Q: What does HSE06 give for TlYbBr3 (Pm-3m)?
A: The density ρ is 5.749 g/cm^3.

Q: What does PBEsol give for Au2Ru3Sc6 (Immm, orthorhombic)?
A: The electronic DOS in a window of about ±0.4 eV centered on the Fermi energy is 0.513 states/eV per atom.

Q: What does MACE-MPA-0 (machine-learned potential) give for CoNiK2H6 (P-3m1, trigonal)?
A: The lowest optical phonon frequency at Γ (imaginary shown as negative) is 84.49 cm-1.

Q: What does SevenNet-l3i5+D3(BJ) (machine-learned potential) give for Li2Bi2O2SSe (P4mm)?
A: The lowest optical phonon frequency at Γ (imaginary shown as negative) is 51.64 cm-1.

Task: estimate the r2SCAN+D3(BJ) result for In6TeSe2S3 (P3m1, trigonal) (uniaxial strain ε = -1% along [11-20]).
Answer: V/N 28.8 Å^3/atom

Q: What does PET-OMat-S (machine-learned potential) give for SC16 GaAs?
A: The V/N is 21.9 Å^3/atom.
Experimentally, GaAs (F-43m) has a volume of 22.59 Å³/atom (diffraction).

Task: estimate the PBEsol result for Sn2Fe (I4/mcm, tetragonal) (-2.4% (001) biaxial strain).
Answer: V/N 17.5 Å^3/atom
Measurements on unstrained Sn2Fe (I4/mcm) find a volume of 18.92 Å³/atom (295 K, diffraction).

Q: What does optB88-vdW give for InAg2NaCl6 (R3, rhombohedral)?
A: The formation energy is -1.17 eV per atom.

Q: What does LDA give for HCl (Pnma, orthorhombic) (at 1.5 gigapascals)?
A: The V/N is 13.9 Å^3/atom.
As measured, HCl (Cmc21) at ambient pressure has a volume of 19.77 Å³/atom (diffraction).

Task: estimate the PBEsol result for Al3Mn4Hf2 (P-3m1, trigonal) (in the ferromagnetic phase).
Answer: electronic DOS in a window of about ±0.4 eV centered on the Fermi energy 0.761 states/eV per atom, spin polarization around the Fermi energy -56.55 % and highest spin moment of any atom 1.407 μ_B

Task: estimate the PET-OMat-S (machine-learned potential) result for CrCo2 (Cm) (at 4 GPa).
Answer: V/N 10.6 Å^3/atom

Task: estimate the PBEsol result for Ag2Se (Pn-3m, cubic).
Answer: cell length a 5.590 Å, density ρ 5.604 g/cm^3 and average nearest-neighbor distance 2.420 Å
As measured, Ag2Se (P212121) has a density of 8 g/cm³.